- NaAg2 (space group Fd-3m): DFT-PBEsol V/N 20.2 A^3/atom [measured: volume 20.72 Å³/atom (diffraction)]
- ordered In0.5Ga0.5N (space group R3m), [0001] axis strained uniaxially by -1.5%: GFN1-xTB (tight binding) V/N 14.8 A^3/atom
- rhombohedral BaTiO3, under biaxial strain of +0.5% in the (0001) plane: DFT-PBEsol (remark: without LO-TO splitting) highest optical phonon frequency at Γ 517 cm^-1 [measured: unstrained BaTiO3 (R3m): highest zone-centre phonon 522 cm⁻¹ (single crystal, Raman scattering)]
- MgO (space group Fm-3m), -1.5% biaxial strain in the (001) plane, other dimensions held: MACE-MPA-0 (machine-learned potential) E_strained − E_unstrained 5.077 meV atom⁻¹, mean in-plane stress σ∥ (positive = tensile) -5.884 GPa
- AuCuSn2 (space group P-3m1): PET-MAD-S 1.6 (machine-learned potential) lowest zone-center optical phonon frequency (negative if imaginary) 70.06 cm^-1
- ScCu (space group Pm-3m), constrained to the ScAu lattice: DFT-PBEsol (remark: doubtful) Voigt–Reuss–Hill shear modulus 34.31 GPa, Poisson's ratio (Voigt–Reuss–Hill average) 0.237, longitudinal sound speed in the polycrystalline material 4.570 km/s, speed of sound (shear waves, polycrystal) 2.684 km/s, Debye temperature ΘD from the average sound velocity 332.4 K
- Sr2NBr (space group R-3m): DFT-PBEsol (remark: without LO-TO splitting) highest optical phonon frequency at Γ 373 cm^-1
- Ni3P (space group P6322): DFT-r2SCAN heat of formation -0.15 eV atom⁻¹ [measured: Ni3P (I-4): formation enthalpy -220 kJ/mol]